| crystal | symmetry | lab value | functional | volume [Å³/atom] |
|---|---|---|---|---|
| Hg2K4PoSe | R-3m | - | r²SCAN+rVV10 | 33.0 |
| Nb3AcO9 | P2_12_12_1 | - | r2SCAN meta-GGA | 12.5 |
| WZnGa2 | I4/mmm | - | r²SCAN+rVV10 | 14.4 |
| Al5Ga3O12 | Imma | - | HSE06 hybrid DFT | 9.7 |
| Mn4Sb2O9 | P-1 | - | r²SCAN+U | 11.9 |
| Sc10K3S15 | C2/m | - | r2SCAN meta-GGA | 22.6 |
| AlScBa2O5 | P6_3/mmc | - | HSE06 hybrid DFT | 15.8 |
| In5Sc4MgTe10 | C2/m | - | r²SCAN+rVV10 | 29.7 |
| Re2Nb3TiB4 | Pmm2 | - | r2SCAN meta-GGA | 12.0 |
| SnGe2Si | Pna2_1 | - | r2SCAN meta-GGA | 24.6 |
| BiAs3O9 | P-3m1 | - | r2SCAN meta-GGA | 12.2 |
| Y7GeVW7O32 | P1 | - | r²SCAN+U | 12.3 |
| Co4Mo3NbSi4 | Cm | - | r2SCAN meta-GGA | 12.2 |
| AlInF4 | P4/mbm | - | r²SCAN+rVV10 | 13.4 |
| K2P3 | Fmmm | - | r²SCAN+rVV10 | 27.9 |
| BiSr2BaIBr2 | P4/mmm | - | HSE06 hybrid DFT | 42.9 |
| Zn2BPN4 | Pc | - | r2SCAN meta-GGA | 9.0 |
| H3OCdCl2F | P-3m1 | - | r²SCAN+rVV10 | 13.9 |
| Pt4AlSn3Te4 | P1 | - | r²SCAN+rVV10 | 22.5 |
| CaY4Sb4Te | I4/mmm | - | r2SCAN meta-GGA | 30.4 |
| BeZnO2 | Pmc2_1 | - | r2SCAN meta-GGA | 9.1 |
| MoCrAlO6 | P4_2nm | - | r²SCAN+U | 9.9 |
| matlockite (PbClF) | - | volume 20.31 Å³/atom (diffraction) | r²SCAN+rVV10 | 20.0 |
| BC9N2 | Cm | - | r²SCAN+rVV10 | 9.0 |
| VZnMgBiO6 | P2_1/m | - | r2SCAN meta-GGA | 13.2 |
| Ir4Na3O12 | P1 | - | r2SCAN meta-GGA | 13.3 |
| BiAu2PtPd4Ta | Amm2 | - | DFT (PBEsol) | 17.7 |
| Si2SeS3 | I4_1/acd | - | r2SCAN meta-GGA | 25.0 |
| Zn4Y3Si4 | Immm | - | r2SCAN meta-GGA | 18.3 |
| AcO | P-3m1 | - | r²SCAN+rVV10 | 26.5 |
| V2Hf4O | Fd-3m | - | r2SCAN meta-GGA | 16.9 |
| HfOS | P4/nmm | - | HSEsol | 13.1 |